Calculated properties

With HSE06, we obtain for CdO (I4/mcm) a theoretical minimum vertical gap between the valence and conduction bands of 1.91 eV and a theoretical band gap including spin-orbit coupling of 1.00 eV. In the lab, CdO (Fm-3m) shows a smallest direct gap of 2.26 eV (polycrystal, optical, degenerate n-type, annealed at 900 C, Burstein shifted, photocurrent spectroscopy) and a band gap of 0.8 eV. Calculations on AlCoAg2F7 (P-1, #2) with HSE06 yield a theoretical minimum vertical gap between the valence and conduction bands of 3.26 eV. Calculations on AuClF2 (Pnna, #52) with HSE06 yield a theoretical minimum vertical gap between the valence and conduction bands of 3.40 eV, a theoretical band gap including spin-orbit coupling of 3.41 eV and a theoretical SOC-corrected minimum direct gap of 3.41 eV. With HSE06, we obtain for SrAl2SnS6 (C2/c) a theoretical minimum vertical gap between the valence and conduction bands of 1.72 eV, a theoretical band gap including spin-orbit coupling of 1.69 eV and a theoretical SOC-corrected minimum direct gap of 1.70 eV.